Calculated properties

formula; symmetry; system; functional; remark; result; measured
In4Ga2Te3Se3; P3m1; -; HSE06+D3; -; V/N 31 Å³ per atom; -
Hf2Ti2Mn3Ir; Pmmm; -; BEEF-vdW; -; "density of states N(E) averaged over approximately EF ± 0.2 eV 0.770 states/eV per atom; spin polarisation near the Fermi level -47.29 %; largest local spin magnetic moment μ_spin 0.574 Bohr magnetons"; -
Ni2AgCu5; Pmm2; -; HSE; -; V/N 12 Å³ per atom; -
GeSe2; I-42d; at 2 GPa; LDA; doubtful: it relaxed to a cell whose proportions differ from the given one's by over 8%; me* 0.35 mₑ; -
Cs2CeCl6; Fm-3m; -; PET-OMat-S+D3(BJ) (machine-learned potential); -; "isotropic aggregate VP 2.173 km s⁻¹; polycrystalline transverse sound velocity 1.058 km s⁻¹; Debye temperature from elastic wave velocities 109.7 K"; -
ordered Cu4Sn0.5Ge0.5; P422; +1% uniaxial strain along [110]; PBEsol+SOC; -; "density of states N(E) averaged over approximately EF ± 0.2 eV 0.271 states/eV per atom; energy difference ΔE with respect to the unstrained lattice 0.489 meV/atom; uniaxial tensile stress (negative in compression) 1.148 GPa"; -
ordered CsCuCdSe1.5S0.5; Cm; +2.25% uniaxial strain along [100]; r²SCAN; -; me* 0.32 mₑ; -
ordered Mg0.4Hg0.2Zn0.4Te; R3m; -; HSE; -; calculated Eg^dir 1.417 eV; -
Mo2AlN; P63/mmc; on the lattice of Mo2CrN; AM05; -; density of states N(E) averaged over approximately EF ± 0.2 eV 0.894 states/eV per atom; -
CO; Pnma; -; r2SCAN+D3(BJ); -; calculated band gap 5.9 eV; -
C3S8; P-1; -; r2SCAN+D3(BJ); -; V/N 20 Å³ per atom; volume = 20.98 Å³/atom (diffraction)
TiRh2Al; Fm-3m; -; MACE-MPA-0 (machine-learned potential); -; formation energy per atom -1.0 eV/atom; -
FeRu2Rh; I-4m2; -; LDA; not the ground state; "density of states N(E) averaged over approximately EF ± 0.2 eV 1.259 states/eV per atom; avg. Fermi velocity vF 4.474 10⁵ m/s; largest local spin magnetic moment μ_spin 0.000 Bohr magnetons"; -
Ba2PtCuSb2; P-6m2; -; MACE-MPA-0 (machine-learned potential); -; min. optical phonon freq. at Γ (imag. as negative) 46.81 cm-1; -
RuNi3Pt2; P3m1; on the lattice of RuNi3Cu2; GAM; -; magnetic moment 0.3 Bohr magnetons per atom; -
Ta2Pt; I4/mcm; -; SOGGA; -; V/N 17 Å³ per atom; -